Calculated properties

Mg₃SeS₂ (space group Cc) by HSE06 => computed smallest direct band-gap energy Eg,dir 4.08 eV
HfTcO₄ (space group P2/c) by HSE06 => computed smallest direct band-gap energy Eg,dir 3.29 eV
LaMgAlTe₄ (space group I4̄) by r2SCAN+rVV10 => computed smallest direct band-gap energy Eg,dir 1.35 eV
VTe₂ (space group Pa3̄) by r2SCAN+rVV10 => computed smallest direct band-gap energy Eg,dir 0.46 eV
DyFeO₃ (space group R3c) by HSE06 (remark: 4f levels left out) => computed smallest direct band-gap energy Eg,dir 4.03 eV [expt.: DyFeO3 (Pnma): band gap 2.1 eV (nanostructure)]
MnFeF5 (space group C2/c) by HSE06 => computed smallest direct band-gap energy Eg,dir 2.89 eV, mass per unit volume 3.67 g/cm3, energy above the convex hull of competing phases 19 meV per atom
LiCuPO₄ (space group P2₁/c) by HSE06 => computed smallest direct band-gap energy Eg,dir 3.96 eV, mass per unit volume 3.85 g/cm3
α-V2O5 (space group Pmmn) by HSE06 => computed smallest direct band-gap energy Eg,dir 3.63 eV [expt.: smallest direct gap 2.3 eV (powder, diffuse reflectance)]